Computed values

r²SCAN run on Mn4FeH (I4/m) finished: largest atomic moment = 3.17 μB, magnetisation = 0.00 T, size of the spin polarisation at Fermi level = 0.0 %, lead of parallel spins over the best other order = -174 meV per magnetic atom
HSE run on lithiophilite (LiMnPO4) finished: largest atomic moment = 4.25 μB, magnetisation = 0.00 T, lead of parallel spins over the best other order = -14 meV per magnetic atom; vs expt.: ordered moment = 4.29 μB (for Mn)
r²SCAN run on Co2NiB (cobalt nickel boride) (No. 62) finished: largest atomic moment = 1.56 μB, magnetisation = 1.03 T, size of the spin polarisation at Fermi level = 59 %, lead of parallel spins over the best other order = 15 meV per magnetic atom
GGA-PBEsol run on Sc-Fe-Zn compound Sc6FeZn2 (No. 139) (remark: the magnetic order is undecided) finished: largest atomic moment = 0.10 μB, magnetisation = 0.02 T, size of the spin polarisation at Fermi level = 13 %, lead of parallel spins over the best other order = 2 meV per magnetic atom
r²SCAN run on Chevrel-phase HgMo6Se8 (remark: the magnetic order is undecided) finished: largest atomic moment = 0.16 μB, magnetisation = 0.06 T, size of the spin polarisation at Fermi level = 8 %, lead of parallel spins over the best other order = 2 meV per magnetic atom
r2SCAN+U run on β-CrO(OH) (No. 31) finished: largest atomic moment = 2.41 μB, magnetisation = 0.00 T, lead of parallel spins over the best other order = -3 meV per magnetic atom
r²SCAN run on Fe2CrVO6 (R3) finished: largest atomic moment = 3.75 μB, lead of parallel spins over the best other order = -210 meV per magnetic atom
r²SCAN run on CrS (chromium sulfide) (No. 131) finished: largest atomic moment = 3.31 μB, magnetisation = 0.00 T, lead of parallel spins over the best other order = -27.6 meV per magnetic atom; vs expt.: CrS (C2/c): ordered moment = 3.4 μB (for Cr, 77 K)
r2SCAN+U run on Cs2HgMnCl6 (cesium mercury manganese chloride) (No. 225) finished: largest atomic moment = 4.47 μB, magnetisation = 0.00 T, lead of parallel spins over the best other order = -20.3 meV per magnetic atom
GGA-PBE run on Eu(OH)Cl (P63mc) finished: largest atomic moment = 6.69 μB, magnetisation = 1.06 T, lead of parallel spins over the best other order = 1 meV per magnetic atom
GGA-PBE run on Eu3Ga2As4 (europium gallium arsenide) (No. 15) finished: largest atomic moment = 6.80 μB, magnetisation = 1.05 T, size of the spin polarisation at Fermi level = 100 %, lead of parallel spins over the best other order = 12 meV per magnetic atom
r²SCAN run on Mn2Ni4AlGe (manganese nickel aluminum germanide) (No. 166) finished: largest atomic moment = 3.65 μB, magnetisation = 1.10 T, size of the spin polarisation at Fermi level = 38 %, lead of parallel spins over the best other order = 45 meV per magnetic atom
r2SCAN+U run on TlVF3 (thallium vanadium fluoride) (No. 186) finished: largest atomic moment = 2.21 μB, magnetisation = 0.00 T, lead of parallel spins over the best other order = -93 meV per magnetic atom
r²SCAN run on Sc-Mn-Pt compound Sc2MnPt (No. 225) finished: largest atomic moment = 4.07 μB, magnetisation = 0.62 T, size of the spin polarisation at Fermi level = 48 %, lead of parallel spins over the best other order = 6.5 meV per magnetic atom
r²SCAN run on Sr8Fe3N8 (C2/m) finished: largest atomic moment = 2.56 μB, magnetisation = 0.00 T, size of the spin polarisation at Fermi level = 0.0 %, lead of parallel spins over the best other order = -5 meV per magnetic atom
r²SCAN run on LuFe4Ge2 (lutetium iron germanide) (No. 58) finished: largest atomic moment = 2.64 μB, magnetisation = 1.09 T, size of the spin polarisation at Fermi level = 9 %; vs expt.: ordered moment = 0.44 μB (orthorhombic low-temperature phase, powder, for Fe, neutron diffraction)
r2SCAN+U run on Ac2CoAl2O7 (actinium cobalt aluminum oxide) (No. 113) finished: largest atomic moment = 2.50 μB, magnetisation = 0.00 T, lead of parallel spins over the best other order = -2 meV per magnetic atom
r2SCAN+U run on Ba2MnTcO6 (R-3m) finished: largest atomic moment = 2.54 μB, magnetisation = 0.00 T
r2SCAN+U run on Bi2CoHfO6 (bismuth cobalt hafnium oxide) (No. 7) finished: largest atomic moment = 2.64 μB, magnetisation = 0.00 T, lead of parallel spins over the best other order = -0.6 meV per magnetic atom
r²SCAN run on U-Ni-Ga compound UNiGa (No. 189) finished: largest atomic moment = 1.95 μB, magnetisation = 0.00 T, size of the spin polarisation at Fermi level = 0.0 %, lead of parallel spins over the best other order = -6 meV per magnetic atom; vs expt.: saturation moment per atom = 0.433 μB (single crystal, along c)
r²SCAN run on Mn-Fe-Co compound MnFe2Co2 (No. 166) finished: largest atomic moment = 3.39 μB, magnetisation = 2.48 T, size of the spin polarisation at Fermi level = 8 %, lead of parallel spins over the best other order = 183 meV per magnetic atom
r2SCAN+U run on Ba2HfMoO6 (barium hafnium molybdenum oxide) (No. 123) finished: largest atomic moment = 1.13 μB, magnetisation = 0.00 T, lead of parallel spins over the best other order = -22.2 meV per magnetic atom
r2SCAN+rVV10 run on RbReNCl5 (No. 2) finished: largest atomic moment = 0.92 μB, magnetisation = 0.00 T, lead of parallel spins over the best other order = -103 meV per magnetic atom
r²SCAN run on Ce2Ni3Zn14 (R-3m) (remark: the magnetic order is undecided) finished: largest atomic moment = 0.90 μB, magnetisation = 0.08 T, size of the spin polarisation at Fermi level = 13 %, lead of parallel spins over the best other order = -2 meV per magnetic atom